Computed values

1. VWN2 (Pmm2), Sb substituting for W, 1 in 8: DFT (PBEsol) near-Fermi-level density of states (DOS, window half-width ≈ 0.4 eV) 0.431 states/eV per atom
2. Ag2CuSn (Pmm2), Au substituting for Cu, 25% Au: r2SCAN meta-GGA near-Fermi-level density of states (DOS, window half-width ≈ 0.4 eV) 0.250 states/eV per atom
3. LiBaB$_{3}$S$_{6}$ (Cc): DFT (PBE) V/N 23.3 Å^3/atom; vs measured: volume = 22.00 Å³/atom (diffraction)
4. rock-salt calcium selenide (Fm$\bar{3}$m), (110) facet, slab thickness = 8.4 Å: HSE06 hybrid DFT calculated smallest direct gap 2.887 eV; vs measured: bulk CaSe (NaCl structure, Fm-3m): smallest direct gap = 4.9 eV (2 K, at X)
5. aluminum nitride (AlN), (11$\bar{2}$0) facet, slab thickness = 7.8 Å: HSE06@PBE calculated smallest direct gap 4.019 eV; vs measured: bulk AlN (wurtzite, P63mc): band gap = 6.2 eV (300 K, direct)
6. ordered ThSe$_{0.5}$S$_{2.5}$ (Pm): HSEsol calculated smallest direct gap 2.689 eV
7. Ru$_{2}$Ir (C2/m): r2SCAN+SOC near-Fermi-level density of states (DOS, window half-width ≈ 0.2 eV) 0.846 states/eV per atom
8. ordered PbSe$_{0.5}$Te$_{0.5}$ (R$\bar{3}$m), (11$\bar{2}$0) facet, slab thickness = 6.7 Å: revTPSS (remark: doubtful: it includes the strain energy of another functional's geometry) surface formation energy 0.51 J m-2
9. CdZn$_{2}$Te$_{3}$ (Cm), neutral vacancy on the cadmium sublattice (V$_{\mathrm{Cd}}$) (site 1 of 2), 36-atom simulation cell, with respect to the elemental phases: DFT (PBE) defect formation enthalpy ΔH$_{f}$ 2.20 eV
10. BaCa$_{2}$F$_{6}$ (C2/m): DFT-LDA V/N 14.6 Å^3/atom
11. CdCoF$_{4}$ (Cmmm), (010) facet, slab thickness = 6.9 Å: DFT (PBEsol) (remark: doubtful: the gap is so narrow that the bands may be crossed or inverted) calculated E$_{gap}$ 0.07 eV
12. TaSnS$_{4}$ (P2/m): DFT (PBEsol) (remark: doubtful: it includes the strain energy of another functional's geometry) E$_{f}$ -0.72 eV atom⁻¹
13. TiNbRu$_{2}$ (P4/mmm), neutral vacancy on the titanium sublattice (V$_{\mathrm{Ti}}$), supercell of 32 atoms: DFT (PBE) near-Fermi-level density of states (DOS, window half-width ≈ 0.4 eV) 0.609 states/eV per atom
14. PdPtS$_{2}$ (I4$_{1}$22): MACE-MPA-0 (machine-learned potential) incompressibility 108 GPa
15. FeCoB$_{2}$ (Pmc2$_{1}$), (010) facet, slab thickness = 7.8 Å: DFT (PBEsol) magnetic moment 0.39 μ_B/atom
16. SnSiGe2 (I-42d): GFN1-xTB (tight binding) V/N 25.2 Å^3/atom
17. ordered Mg$_{0.5}$Zn$_{0.5}$O (P3m1), neutral magnesium-on-zinc antisite (Mg$_{\mathrm{Zn}}$), supercell of 36 atoms: PBE0@PBE calculated largest eigenvalue gap in the neighborhood of the Fermi level 4.393 eV, calculated highest occupied to lowest unoccupied eigenvalue gap 4.393 eV; vs measured: Mg0.5Zn0.5O (alloy, P63mc): band gap = 4.5 eV (film)
18. ordered Zr$_{0.25}$Ti$_{0.75}$O$_{2}$ (Pm), neutral vacancy on the oxygen sublattice (V$_{\mathrm{O}}$) (site 8 of 8), 24-atom simulation cell, with respect to the elemental phases: r2SCAN meta-GGA defect formation enthalpy ΔH$_{f}$ 5.53 eV
19. Ru$_{2}$Cu$_{3}$Al$_{5}$ (P4/mmm), tin substitutional on aluminum (Sn$_{\mathrm{Al}}$) (next to 6 Al and 8 Ru), substituted fraction x = 1/20: r2SCAN meta-GGA substitution energy 1.47 eV
20. Ca$_{3}$Au (Pnma), (010) facet, slab thickness = 9.7 Å: DFT (PBEsol) E$_{vac}$ − E$_{F}$ 2.70 eV
21. scandium aluminate (ScAlO$_{3}$) (C2/m): r2SCAN0 calculated E$_{gap}$ 7.37 eV
22. BaSr2Ti3O9 (P-3m1): DFT (PBE) V/N 12.5 Å^3/atom
23. PdNiBi$_{2}$ (P$\bar{3}$m1), (11$\bar{2}$0) facet, slab thickness = 8.4 Å: DFT (PBEsol) E$_{vac}$ − E$_{F}$ 4.40 eV
24. rock-salt SnSe (Fm-3m): CHGNet 0.3.0 (machine-learned potential) V/N 27.8 Å^3/atom; vs measured: volume = 27.27 Å³/atom (diffraction)
25. cubic barium zirconate, vanadium substitutional on zirconium, substituted fraction x = 1/8: DFT (PBEsol) cell length a 4.155 angstrom, mean dopant–neighbour distance over the 6 closest atoms 1.993 angstrom, ΔV/V (per-atom volumes) -1.977 %
26. ordered SnGePI$_{0.5}$Br$_{0.5}$, 2D sheet: DFT (PBEsol) (remark: doubtful) ionisation energy 5.25 eV
27. ordered TiTa$_{0.5}$Nb$_{0.5}$Si$_{4}$ (Pm): PET-MAD-S 1.6 (machine-learned potential) incompressibility 141 GPa
28. Ti4Si3Ge (Fmmm), Zr substituting for Ti (site 2 of 2), 1 in 16: DFT (PBE) near-Fermi-level density of states (DOS, window half-width ≈ 0.4 eV) 0.618 states/eV per atom
29. AgPS$_{3}$ (C2/m), (110) facet, slab thickness = 22.6 Å: DFT (PBE) surface formation energy 0.05 J m-2
30. ordered Ga$_{0.4}$Al$_{0.6}$P$_{0.6}$As$_{0.4}$ (R3m), (11$\bar{2}$0) facet, slab thickness = 7.9 Å: DFT (PBE) mean NN distance 2.384 angstrom, distance between the top and bottom atomic planes of the slab 6.672 angstrom, minimum nearest-neighbour distance 2.334 angstrom
31. alpha-quartz silica (P3$_{2}$21), (0001) facet, slab thickness = 7.4 Å: MACE-MPA-0 (machine-learned potential) surface formation energy 2.20 J m-2; vs measured: SiO2 (quartz, P3121): mean surface energy = 0.78 J/m² (powder)
32. CdZn$_{5}$Se$_{5}$Te (Cm), neutral tellurium-on-zinc antisite (Te$_{\mathrm{Zn}}$) (site 2 of 5), 36-atom simulation cell, with respect to the elemental phases: DFT-LDA (remark: doubtful: it includes the strain energy of another functional's geometry) defect formation enthalpy ΔH$_{f}$ 2.76 eV